Calculated properties

1. zincblende ZnSe, at p = 1 GPa: DFT-PBE calculated band gap 1.21 eV; vs experiment: ZnSe (F-43m) at ambient pressure: band gap 2.8 eV (0 K)
2. PtCuAg [F-43m, #216]: DFT (r2SCAN) density of states within about 0.2 eV of the Fermi level 0.306 states/eV per atom, shear modulus (Hill average) 27.09 GPa, Young's modulus (Hill average) 76.23 GPa, elastic constant C11 175.2 GPa, elastic constant C12 117.0 GPa, elastic constant C44 25.84 GPa
3. InBSb2 [P-4m2]: DFT (LDA) volume 24.4 Å³ per atom
4. GaIn2N3 [I-4m2, #119]: PET-OMAD-S (machine-learned potential) bulk modulus 144 GPa
5. pyrite-type RuS2: DFT-PBEsol volume 14.5 Å³ per atom; vs experiment: volume 14.72 Å³/atom (diffraction)
6. half-Heusler TaFeSb [F-43m]: TPSS hole mass (harmonic mean over directions) 0.929 m_e, shear modulus (Hill average) 94.48 GPa, Young's modulus (Hill average) 242.6 GPa, elastic constant C11 348.5 GPa, elastic constant C12 106.6 GPa
7. 2H-SiC [P63mc, #186], +3% biaxial strain parallel to (0001): EDIP (force field) volume 10.8 Å³ per atom; vs experiment: unstrained SiC (P63mc): volume 10.34 Å³/atom (diffraction)
8. ZrS [P4/nmm]: AM05 (remark: doubtful) mean Fermi velocity 5.004 10⁵ m/s
9. NiCuRu [P3m1]: DFT (LDA) formation energy 0.19 eV per atom
10. Ga2Ni [P-3m1, #164], cell parameters taken from NiAl2: DFT-PBEsol calculated band gap 0.00 eV
11. TiAl3-type Ga3Nb: DFT-PBEsol elastic constant C13 58.12 GPa, elastic constant C33 275.5 GPa, elastic constant C44 87.95 GPa, Poisson's ratio (Hill average) 0.215, longitudinal speed of sound in a polycrystal 5.747 km/s, transverse speed of sound in a polycrystal 3.463 km/s
12. antifluorite Li2O, at p = 10 GPa: PBE0@PBE calculated smallest direct gap 8.616 eV
13. delafossite InCuO2: DFT-PBE (remark: doubtful: the gap is so narrow that the bands may be inverted) hole mass (harmonic mean over directions) 3.660 m_e
14. HfSiC2 [R3m], +1% biaxial strain in the (0001) plane: HSE06@PBE calculated band gap 2.09 eV
15. Cs4ClF3 [Pm-3m, #221]: DFT (LDA) electron effective mass 2.19 electron masses
16. Pd5Sr [P6/mmm, #191]: PET-MAD-S 1.6 (machine-learned potential) volume 18.5 Å³ per atom; vs experiment: volume 18.66 Å³/atom (diffraction)